Computed values

Experimentally, unstrained AlSb (sphalerite, F-43m) has a band gap of 1.6 eV (298 K). With PBEsol+D3(BJ)-ATM, we obtain for AlSb (F-43m, cubic) (+1.6% (001) biaxial strain) a computed band gap of 0.88 eV. With GGA-PBEsol, we obtain for AgNbO3 (P4/mbm) (+1% biaxial strain in the (001) plane) a strain perpendicular to the (001) plane of -0.435 %. Calculations on Sr2N (R-3m) with rev-vdW-DF2 yield a density of states within about 0.2 eV of the Fermi energy of 0.328 states/eV per atom and a ⟨v_F⟩ of 4.661 10⁵ m/s. With GGA-PBE, we obtain for marcasite-type RuAs2 (at 16 GPa) (remark: without LO-TO splitting) a highest phonon wavenumber at q = 0 (without LO–TO splitting) of 328 cm-1. Calculations on PdSn4 (Ccce, orthorhombic) (-0.75% (100) biaxial strain) with GGA-PBE yield a total energy per atom referenced to zero strain of 0.921 meV per atom and a mean in-plane stress σ_∥ (positive = tensile) of -0.727 GPa. As measured, unstrained Te (P3121) has a band gap of 0.33 eV (298 K). With LDA, we obtain for trigonal Te (P3121) (-2% biaxial strain in the (0001) plane) a computed band gap of 0.00 eV. With PET-OMat-S (machine-learned potential), we obtain for a two-dimensional (2D) nanosheet of W2Se3S (uniaxial Δa/a_0 = +3% at fixed transverse dimensions, with a the shortest lattice vector) a total energy per atom referenced to zero strain of 9.508 meV per atom and a 2D uniaxial stress σ (positive in tension) of 3.154 N/m. When Fe3Sn (P63/mmc) is measured, the volume is 13.98 Å³/atom (diffraction). Calculations on Fe3Sn (Fm-3m) with PET-OMat-S (machine-learned potential) yield a mean atomic volume of 13.6 Å3/atom. With r²SCAN, we obtain for SrHfO3 (P4mm, tetragonal) (remark: doubtful) a hole effective mass (harmonic mean over directions) of 1.245 m0. With GFN1-xTB (tight binding), we obtain for Si2GeSn (R3m, rhombohedral) (-1% uniaxial strain parallel to [0001]) a mean atomic volume of 24.5 Å3/atom. With GGA-PBE, we obtain for Ta3WC2 (P-3m1, trigonal) (P-3m1 atomic arrangement with 25% mixed pairs) (remark: doubtful: it includes the strain energy of another functional's geometry) an E_form of -0.51 eV atom⁻¹. With LDA, we obtain for Si5C4Ge (I-4m2, tetragonal) a density of states within about 0.2 eV of the Fermi energy of 0.141 states/eV per atom. Calculations on orthorhombic WP2 (+2.4% uniaxial strain parallel to [100]) with LDA yield a density of states within about 0.2 eV of the Fermi energy of 0.193 states/eV per atom, a total energy per atom referenced to zero strain of 7.297 meV per atom and a uniaxial stress (tension positive) of 6.876 GPa. With PBE+U, we obtain for BaSrNiO3 (C2/c, monoclinic) a mean atomic volume of 16.5 Å3/atom. Calculations on Ga4P3As (I-42m, tetragonal) with r²SCAN yield a density ρ of 4.456 g/cm³, a mean nearest-neighbour (NN) spacing of 2.370 Å, a length of lattice vector a of 5.502 Å, a cell length c of 11.00 Å and an average nearest-neighbor distance at the 4-coordinate Ga site of 2.382 Å. With PBEsol+U, we obtain for Ba4AlFeNb2O12 (Amm2, orthorhombic) a max. atomic spin moment m_s of 4.220 Bohr magnetons. With PET-OMat-S (machine-learned potential), we obtain for NbCr2AlP4 (Pm, monoclinic) (at 6 GPa) a mean atomic volume of 14.2 Å3/atom. Calculations on SnBr4 (P2_1/c, monoclinic) with LDA yield an effective mass of electrons of 0.52 m0. With GGA-PBEsol, we obtain for ZnTiH6 (R-3m) (at 20 GPa) a density of states within about 0.2 eV of the Fermi energy of 0.181 states/eV per atom. With vdW-DF2, we obtain for Mg4Zn3O7 (R-3m, rhombohedral) (R-3m atomic arrangement with 43% mixed pairs) a hole effective mass (harmonic mean over directions) of 1.208 m0. With MACE-MPA-0 (machine-learned potential), we obtain for ZrHfN2 (R-3m, rhombohedral) a mean atomic volume of 11.9 Å3/atom. With r²SCAN, we obtain for CdCuSSe (Pmm2, orthorhombic) a computed band gap of 0.00 eV. Measurements on LiCoF4 (P21/c) find an ordered moment of 3.62 μB (for Co, 2 K, neutron powder diffraction). With GGA-PBE, we obtain for LiCoF4 (P2_1/c, monoclinic) ((001)-layered antiferromagnetic order) a max. atomic spin moment m_s of 3.016 Bohr magnetons and a ΔE vs. the FM-initialized calculation of -98.32 meV per Co atom. Calculations on Ba2ZrTiO6 (P4/mmm, tetragonal) (-1.6% (100) biaxial strain) with PET-OMat-S (machine-learned potential) yield a mean atomic volume of 13.8 Å3/atom.